DFT results

At the DFT (r2SCAN) level, the (11-20) surface of wurtzite BP (space group P63mc) (7.9 Å film) shows a computed minimum direct band gap of 1.881 eV. In the lab, BP (F-43m) shows a smallest direct gap of 4.25 eV (film, photo- and electroreflectance).

According to DFT (LDA), a (10-11)-oriented CaAl2Si2-type BaCd2As2 surface (13.9 Å film) has a computed minimum direct band gap of 0.427 eV. Experiment gives bulk BaCd2As2 (P-3m1) a band gap of 0.73 eV (powder, photoluminescence).

At the PBE+D3(BJ) level, a 2D form of rhombohedral InSe (indium monoselenide) (space group R3m) (1 layer) shows a computed minimum direct band gap of 1.752 eV. Experiment gives bulk InSe (rhombohedral, R3m) a smallest direct gap of 1.35 eV.

According to PBE+D3(BJ), a (110)-oriented rock-salt lithium chloride surface (space group Fm-3m) (9.1 Å film) has a computed minimum direct band gap of 5.031 eV. Measurements on bulk LiCl (rock-salt, Fm-3m) find a band gap of 9.5 eV (approximate).

According to DFT (PBE), a (010)-oriented orthorhombic AlBN2 surface (space group Pmc2_1) (10.0 Å film) has a computed minimum direct band gap of 2.196 eV.

According to HSE06@PBE, a (001)-oriented rutile-type magnesium fluoride surface (4.6 Å film) has a computed minimum direct band gap of 7.785 eV. As measured, bulk MgF2 (P42/mnm) has a band gap of 12.2 eV.

At the HSE06@PBE level, a 2D form of rhombohedral ordered In0.5Ga0.5S0.5Se0.5 (space group R3m) (3 layers) shows a computed minimum direct band gap of 1.661 eV.

According to HSE06@PBE, a (010)-oriented orthorhombic InGaAlAs3 surface (space group Imm2) (8.2 Å film) has a computed minimum direct band gap of 1.862 eV.

According to HSE06@PBE, the (100) surface of Cs2PdI6 (space group I4/mmm) (4.4 Å film) has a computed minimum direct band gap of 1.740 eV.

According to r²SCAN+D4, a (001)-oriented theta-aluminium oxide surface (21.9 Å film) has a computed minimum direct band gap of 3.617 eV. When bulk Al2O3 (α, R-3c) is measured, the band gap is 8.8 eV (300 K).

At the PBE+D3(BJ) level, trigonal PbTiCl3I3 (space group P3) shows a computed minimum direct band gap of 1.208 eV.

According to rev-vdW-DF2, rock-salt lead(II) telluride has a computed minimum direct band gap of 0.687 eV. Experiment gives it a smallest direct gap of 0.32 eV (rocksalt, 300 K).